Calculated properties

HfSrO₃ [Cmcm], -1% biaxial strain in the (001) plane by HSE → computed VBM–CBM gap 5.5 eV; vs lab value: unstrained HfSrO3 (cubic perovskite, Pm-3m): band gap 6.1 eV
NbLa₂AsO₈ [I4̄m2], +2% biaxial strain in the (100) plane, other dimensions held by HSE → computed VBM–CBM gap 5.9 eV
In₄NiCoY₂ [Amm2] by SCAN → density of states N(E) averaged over approximately EF ± 0.4 eV 0.630 states/eV per atom
CaF2-type NiSi₂ by r²SCAN → bulk resistivity at room temperature 12 μΩ cm; vs lab value: resistivity 50 μΩ cm
Ru₃Nb [Pmm2] by r²SCAN → density of states N(E) averaged over approximately EF ± 0.2 eV 0.981 states/eV per atom, ⟨vF⟩ 3.840 10⁵ m/s, direction-averaged ωp 6.037 eV, orientation-averaged ρλ product 6.877 10⁻¹⁶ Ω m²
antimonselite (Sb₂Se₃), -2% uniaxial strain along [001] by MACE-MPA-0+D3(BJ) (machine-learned potential) → average volume per atom 27 Å3/atom; vs lab value: unstrained Sb2Se3 (Pnma): volume 27.09 Å³/atom (diffraction)
ordered Cd₀.₂₅Zn₀.₇₅O [R3m] by r²SCAN → cell parameter a 3.282 angstrom, unit-cell parameter c 32.91 angstrom, mass per unit volume 6.047 g/cm^3, ⟨dNN⟩ 1.983 angstrom
Ta3WMo2 [P4/mmm] by optB88-vdW → density of states N(E) averaged over approximately EF ± 0.2 eV 0.688 states/eV per atom
Ga₂Ti₃ [R3̄m] by GGA-PBEsol → formation energy -0.4 eV/atom
BeZn2S3 [Imm2] by PET-MAD-S 1.6 (machine-learned potential) → formation energy -1.1 eV/atom
Co₂Mn₂YLaP₄ [C222] by r²SCAN → density of states N(E) averaged over approximately EF ± 0.2 eV 0.512 states/eV per atom
ScYNiSiO₆ [R3] by r²SCAN → effective mass of electrons 5.86 m₀
TiSi₂C₃ [P3m1] by evGW0@r²SCAN → computed VBM–CBM gap 2.0 eV
LuCaNaH₆ [P6̄] by HSE → computed direct band gap 4.784 eV
PbSnGe₂ [Pmc2₁] by GGA-PBEsol → θD from elastic constants 208.4 K
NbAg₂AsO₆ [P1̄] by r²SCAN → formation energy -1.5 eV/atom